tungsten digermanide [I4/mmm], +1.5% axial strain in the [100] direction
functional: BEEF-vdW
lowest optical phonon at the zone centre (negative if imaginary): 160.3 cm⁻¹

CsZn4P2As [P4/mmm]
functional: DFT-PBEsol
remark: without LO-TO splitting
top optical phonon: 311 cm-1

Mg1 Se2 Te1 Zn2 [Cm]
functional: r2SCAN0
calculated smallest direct gap: 3.382 eV

La2AlInO6 [P21/c]
functional: DFT-PBEsol
mean electron mass: 0.58 m_e

HfV2N [P4/nmm]
functional: DFT-r2SCAN
lowest optical phonon at the zone centre (negative if imaginary): 80.60 cm⁻¹

mercuric fluorosilicate [R$\bar{3}$]
functional: DFT-r2SCAN
remark: without LO-TO splitting
top optical phonon: 709 cm-1

In1 Ni4 Sc1 [F$\bar{4}$3m]
functional: DFT-r2SCAN
energy of formation: -0.4 eV/atom

Cd1 K2 S4 Sn1 [I$\bar{4}$2m], at 3 GPa
functional: r2SCAN+D3(BJ)-ATM
mean electronic relative permittivity: 4.820
long-wavelength refractive index (mean over directions): 2.196
birefringence (extraordinary less ordinary index): 0.273

Br1 Cs2 I4 O1 Ta1 [I4mm]
functional: DFT-r2SCAN
remark: doubtful
mean electron mass: 0.97 m_e

ordered Zn$_{0.5}$Cd$_{0.5}$S$_{0.5}$Se$_{0.5}$ [Pmc2$_1$]
functional: DFT (LDA)
calculated band gap: 1.0 eV
experimental value: Zn0.5Cd0.5S0.5Se0.5 (wurtzite, P63mc): band gap = 2.45 eV (film, 300 K, optical transmission)

ordered Cd$_{0.25}$Zn$_{0.75}$Se$_{0.5}$Te$_{0.5}$ [Pm], -1.2% equibiaxial strain in (010)
functional: SOGGA
energy relative to the unstrained cell: 2.501 meV/atom
mean in-plane stress, positive in tension: -1.172 GPa

half-Heusler ZrPdSn
functional: HSE12s
volume: 21 Å³/atom
experimental value: volume = 21.05 Å³/atom (diffraction)

isoferroplatinum (FePt$_3$), ε = +3% along [110], all other strain components zero
functional: DFT-PBEsol
remark: not the ground state
net moment: 1.1 μB/atom
experimental value: unstrained FePt3 (disordered, Fm-3m): saturation moment per atom = 1 μB (disordered by plastic deformation, 24.9 at.% Fe)

Sc1 Y1 Zn4 [C2/m]
functional: DFT-HSE06
lowest optical phonon at the zone centre (negative if imaginary): 54.55 cm⁻¹

Bi1 Hf1 Ni1 [F$\bar{4}$3m], -1.5% equibiaxial strain in (110)
functional: DFT-r2SCAN
density: 12.51 g/cm³
mean distance to the nearest neighbour: 2.656 Å
shortest distance from Ni to its first shell of neighbours: 2.656 Å
longest distance from Ni to its first shell of neighbours: 2.704 Å
strain normal to the (110) plane: 1.752 %

Fe1 Nb5 [P4/mmm], +1.6% equibiaxial strain in (001)
functional: PBEsol+SOC
density of states within about 0.2 eV of the Fermi level: 1.033 states/eV per atom
largest spin moment on one atom: 1.334 μB
largest orbital moment on one atom, in size: 0.040 μB